Formula; Space group; Case; Functional; Remark; Result; experiment
HfZr2N3; I4/mmm; (110) surface, 9.1 Å film; PET-MAD-S 1.6 (machine-learned potential); -; surface energy γ 1.4 J/m^2; -
orthorhombic MgGeN2; Pna21; (100) surface, 13.7 Å film; HSE06@PBE; -; calculated minimum direct band gap 2.809 eV; MgGeN2 (Pna21): band gap 4.28 eV (film, optical transmittance)
Ru₃Ga₄; P1̄, #2; neutral vacancy on the Ru sublattice (10-fold site), gallium-rich, 35 atoms/cell; PBE; doubtful: it includes the strain energy of another functional's geometry; defect formation energy 0.2 eV; -
Sr₆SnPbO₂; Fm3̄m, #225; -; PBE; doubtful; "Voigt–Reuss–Hill shear modulus 33.96 GPa; polycrystalline Young's modulus (Hill) 80.61 GPa; Voigt-Reuss-Hill Poisson ratio ν_VRH 0.187; polycrystalline longitudinal elastic wave velocity vl 4.105 km/s; shear sound speed (polycrystalline) 2.548 km/s; Debye characteristic temperature from elastic data 275.2 K"; -
WMoS₂Te₂; P3m1, #156; P at the S position (next to 3 W), 25% P doping; HSE06; doubtful; "net magnetic moment of the simulation cell (spin only) 0.425 μ_B; largest single-site spin moment (m_max) 0.259 μ_B"; -
TiMo; Cmmm; -; PBE; -; volume per atom 16 A^3/atom; -
GeSn₂N₄(0 1 0) surface; P2₁/m, #11; 6.6 Å thick film; RPBE; -; calculated minimum direct band gap 0.468 eV; -
CaBe2CS; P3m1; (11-20) surface, 6.9 Å film; HSE06@PBE; -; IP 4.0 eV; -
GaAlN2; P3m1; (11-20) surface, 4.7 Å film; PBE+D4; -; IP 5.4 eV; -
C40 TaSi2; P6222; (0001) surface, 6.6 Å film; PBEsol; doubtful: it includes the strain energy of another functional's geometry; surface energy γ 2.6 J/m^2; -
Al₃InSb₃As; R3m, #160; -; r2SCAN; -; directionally averaged hole effective mass (harmonic mean) 0.193 m_e; -
CdZn₂S₃; P3m1, #156; Cu at the Cd position (site 2 of 2), 1/6 substitution; PBEsol; -; "lattice constant a 3.849 Å; lattice parameter c 19.15 Å; average nearest-neighbor distance at the 4-coordinate dopant site 2.259 Å; volume change per atom -2.122 %"; -
AlTaO₄(1 1 0) surface; I4₁md, #109; 4.6 Å thick film; HSE06@PBE; -; calculated electronic band gap 5.7 eV; -
B20 RhGe; -; neutral Ge on the Rh site, rhodium-rich, 32 atoms/cell; PBE; doubtful: it includes the strain energy of another functional's geometry; defect formation energy 3.8 eV; -
Cd3F2Br4; I4/mmm; -; PBEsol; -; electron band mass 0.26 m_e; -
Be₂I₃Br; Cm, #8; -; PBE+D3(BJ); -; "average distance d_avg from Br to the 2 nearest atoms 2.192 Å; average distance d_avg from I to the 2 nearest atoms 2.412 Å"; -